Computed values

- perovskite magnesium metagermanate, -3% uniaxial strain along [001]: DFT (PBEsol) (remark: doubtful) hole eff. mass (directional harmonic avg.) 2.946 m_e
- WSiC2 (R3m): PET-OMAD-S (machine-learned potential) (remark: without LO-TO splitting) ω_max(Γ) 770 cm⁻¹
- SrAgPO4 (Cmcm), on the lattice of CaAgPO4: HSE06@PBE calculated min. direct gap 4.933 eV
- Y2GaAlO6 (P-6m2): mBJ calculated min. direct gap 5.302 eV
- VZn3 (Pm-3m), -4.5% biaxial strain in the (001) plane: DFT (PBE) mean density of states in a window of roughly ±0.2 eV centred on EF 0.494 states/eV per atom, avg. Fermi velocity vF 3.570 10⁵ m/s, strain energy 39.72 meV/atom, mean biaxial stress (tension positive) -11.27 GPa
- KInTe2 (I4/mcm), +3% biaxial strain in the (110) plane: DFT (PBE) atomic volume 37.9 Å³ per atom; vs expt.: unstrained KInTe2 (I4/mcm): volume = 33.53 Å³/atom (diffraction)
- Cu3Au-type PtCu3, at 5 GPa: DFT (PBEsol) atomic volume 12.0 Å³ per atom
- Na4Mg2CS2 (P4/mmm): r2SCAN meta-GGA atomic volume 20.3 Å³ per atom
- InCl (indium(I) chloride) (I4/mmm), on the lattice of HgCl: LDA (VWN) calculated energy band gap 0.00 eV
- In2GaAlSb4 (Cm): PET-OMat-S (machine-learned potential) atomic volume 33.2 Å³ per atom
- PbSnO3 (lead metastannate) (Pm-3m), at 5 GPa: r2SCAN meta-GGA (remark: doubtful) hole eff. mass (directional harmonic avg.) 1.370 m_e
- Ag2Mn2TeO6 (C2/m): PBE+U net spin moment 0.00 μB/atom
- MgI2 (magnesium iodide), two-dimensional structure: r2SCAN meta-GGA valence band maximum below the vacuum level 6.78 eV
- CoAg2Al (P3m1), +1.5% uniaxial strain along [11-20], other dimensions held: EAM (force field) strain energy 1.985 meV/atom, uniaxial normal stress (compression negative) 2.637 GPa
- Pb5Se3Te2 (C2/m), -0.8% biaxial strain in the (0001) plane: rev-vdW-DF2 calculated min. direct gap 0.522 eV
- cubic barium titanium oxide (Pm-3m): DFT (PBE) crystal density 5.902 g/cm3, average nearest-neighbor distance 2.184 angstrom, a-axis lattice constant 4.033 angstrom, minimum distance from Ti to any other atom 2.017 angstrom; vs expt.: density = 6.02 g/cm³ (cubic), a = 3.98 Å (E2_1 (perovskite type))
- CsRbNaScF6 (F-43m): DFT (PBEsol) a-axis lattice constant 8.691 angstrom, crystal density 4.051 g/cm3, average nearest-neighbor distance 2.264 angstrom
- Hf3Mo3C2N4 (P3m1), +1.5% biaxial strain in the (11-20) plane: revPBE mean density of states in a window of roughly ±0.4 eV centred on EF 0.405 states/eV per atom
- Ga4PAs3 (Amm2), +3.6% uniaxial strain along [100], other dimensions held: SevenNet-l3i5 (machine-learned potential) strain energy 10.08 meV/atom, uniaxial normal stress (compression negative) 3.833 GPa
- Cu2CrP2O8 (P-1): PBE+U atomic volume 12.3 Å³ per atom
- TaSiC2 (P3m1), P3m1 order with 38% unlike pairs: PET-OMat-S (machine-learned potential) atomic volume 12.4 Å³ per atom
- HfCoNiSi2 (I-4m2), +1.2% shear strain between [001] and [110]: MACE-MPA-0 (machine-learned potential) strain energy 0.597 meV/atom, tangential stress 1.174 GPa
- ZrWTaC3 (P3m1): DFT (PBEsol) mean density of states in a window of roughly ±0.2 eV centred on EF 0.343 states/eV per atom
- B6N5As (R32), at 4.5 GPa: GFN1-xTB (tight binding) atomic volume 8.8 Å³ per atom